Simulation summary

Calculations on neutral S<sub>i</sub> in Cd<sub>5</sub>Zn<sub>2</sub>STe<sub>6</sub> (P1, triclinic) (28-atom cell) with HSE06 hybrid DFT yield a calculated largest energy gap near the Fermi level of 1.405 eV and a calculated HOMO-LUMO gap of 1.405 eV. Calculations on B<sub>C</sub> (next to 2 Hf and 4 Zr) in HfZr<sub>6</sub>C<sub>2</sub>N<sub>5</sub> (Imm2, orthorhombic) (1 in 4) with DFT (PBEsol) yield a substitution energy of 0.81 eV. With HISS+SOC, we obtain for the (110) surface of BaCaHgBi2 (Cmc21) (9.4 Å film) a valence band maximum below the vacuum level of 4.04 eV. With BEEF-vdW, we obtain for the (0001) surface of Ni (R-3m) (12.0 Å film) a DOS near E<sub>F</sub> (about ±0.2 eV) of 1.795 states/eV per atom, a DOS spin polarization near E<sub>F</sub> of -82.40 % and a largest local magnetic moment (spin contribution) of 0.679 Bohr magnetons. Calculations on Cs<sub>2</sub>KIrH<sub>6</sub> (Fm-3m, cubic) with DFT (PBEsol) yield an ε(0) of 9.2. With r²SCAN+rVV10, we obtain for FeC<sub>6</sub>N<sub>6</sub>H<sub>8</sub>O<sub>2</sub> (C2/m, monoclinic) a unit cell dimension a of 11.93 Å, a b lattice parameter of 7.385 Å and a lattice parameter c of 6.341 Å. With DFT-LDA, we obtain for Ge substituting for As in B4P2AsSb (Cm) (1 in 4) (remark: doubtful: it includes the strain energy of another functional's geometry) a substitution energy of 0.80 eV. With r2SCAN meta-GGA, we obtain for the (110) facet of Mg<sub>4</sub>Sc<sub>3</sub>Ag (P4/mmm, tetragonal) (7.4 Å film) an average nearest-neighbor distance of 2.965 Å, a film thickness (nucleus to nucleus) of 5.064 Å and a minimum distance between any two atoms of 2.791 Å. With HSE06 hybrid DFT, we obtain for the (100) surface of AuSnBi2 (Pmmn) (5.9 Å film) a calculated band gap E<sub>g</sub> of 0.00 eV. With DFT-LDA, we obtain for Li<sub>3</sub>Al<sub>2</sub>GaS<sub>6</sub> (Cm, monoclinic) a mean atomic volume of 16.8 Å3/atom. Calculations on the (10-10) surface of Sr3RhIn3Sn2 (P-62m) (6.7 Å film) with r2SCAN meta-GGA yield a vacuum work function of 3.42 eV. Calculations on Mg<sub>2</sub>Al<sub>3</sub>InTe<sub>8</sub> (Pm, monoclinic) with sX-LDA yield a harmonic average of the effective mass of holes over crystal directions of 0.566 m0. In the lab, Rb2PuCl6 (P63mc) shows a volume of 31.11 Å³/atom (diffraction). Calculations on Rb<sub>2</sub>PuCl<sub>6</sub> (P-3m1, trigonal) with SevenNet-0 (machine-learned potential) yield a mean atomic volume of 32.9 Å3/atom. With DFT (PBEsol), we obtain for L12 CrPd<sub>3</sub> a DOS near E<sub>F</sub> (about ±0.4 eV) of 1.144 states/eV per atom and a largest local magnetic moment (spin contribution) of 3.024 Bohr magnetons. Calculations on neutral V<sub>Sc</sub> (next to 4 Pt, 5 Sc and 3 Sn) in Sc<sub>2</sub>PtSn (P2<sub>1</sub>/m, monoclinic) (32-atom cell, from the pure elements) with MACE-MPA-0 (machine-learned potential) yield an E<sub>form</sub> of 2.35 eV. Calculations on Al5Ga3N4P4 (P1) with HSE06 hybrid DFT yield a heat of formation of -0.66 eV atom⁻¹.